| formula | space group | system | theory | remark | result | expt. |
|---|---|---|---|---|---|---|
| ordered InAs₀.₇₅P₀.₂₅ | P4̄3m | germanium incorporated on the phosphorus sublattice, 1 of 4 replaced | DFT-LDA | doubtful | net spin magnetisation per cell 0.110 μ_B; maximum site-projected spin moment 0.019 μ_B | - |
| alpha-calcium | - | (110) facet, 9.6 Å thick layer | PET-OMat-S (machine-learned potential) | - | surface formation energy 0.47 J/m2 | - |
| SnGeCr₂Te₆ | - | two-dimensional crystal | GGA-PBE | doubtful: the cell and its end members may not have kept one structure | ΔE_mix vs. isostructural 2D GeCrTe₃ and 2D SnCrTe₃ 3.699 meV per atom | - |
| 1T-tin diselenide | - | two-dimensional crystal, layer count 2 | HSE06@PBE | - | computed minimum direct band gap 1.545 eV | bulk SnSe2 (CdI2 type (C6), P-3m1): smallest direct gap 1.62 eV (direct transition, optical absorption) |
| TaNbAsP | Pmm2 | titanium incorporated on the niobium sublattice (next to 6 P), doped with 25% titanium | GGA-PBE | - | unit cell dimension a 3.390 Å; lattice constant b 3.400 Å; c 11.64 Å; ⟨d⟩ from the doped site to its 6 NNs 2.554 Å; relative variation of the volume per atom -0.171 % | - |
| AlCl3 | - | Ge substituting for Al in a sheet, 25% Ge | LAK | - | E_vac − E_VBM 6.49 eV | - |
| NbIrSi (niobium iridium silicide) | Pnma | - | GGA-PBEsol | - | unit cell dimension a 6.391 Å; lattice constant b 3.778 Å; c 7.260 Å; density 11.87 g cm⁻³; mean nearest-neighbour distance 2.483 Å; smallest interatomic separation 2.392 Å | a = 6.413, b = 3.795, c = 7.277 Å (diffraction, on the paper's own axes) |
| InGaAl₂N₄ (indium gallium aluminum nitride) | Pm | neutral interstitial nitrogen, 32-site supercell, all Δμ = 0 relative to the elemental phases | GGA-PBE | - | E_f 3.23 eV | - |
| YScGaN₃ (yttrium scandium gallium nitride) | P3m1 | cadmium incorporated on the gallium sublattice, 1 of 4 replaced | DFT-LDA | doubtful | net spin magnetisation per cell 0.327 μ_B; maximum site-projected spin moment 0.050 μ_B | - |
| Hg₈SSeTe₆ | Pmm2 | - | MACE-MPA-0+D3(BJ) (machine-learned potential) | - | cell volume per atom 33.4 Å^3/atom | - |
| 2H-chromium diselenide | - | at a (0001) biaxial strain of +1% | HSE | - | computed largest energy gap near the Fermi level 0.961 eV; computed gap between the highest occupied and lowest unoccupied levels 0.961 eV | CrSe2 (1H (trigonal prismatic) monolayer, P63/mmc): band gap 0.75 eV (monolayer, film, nanostructure, scanning tunneling spectroscopy) |
| Mg₃P₂ (magnesium phosphide) | P3̄m1 | (112̄0) facet, 6.2 Å thick layer | r²SCAN | - | E_vac − E_VBM 4.77 eV | - |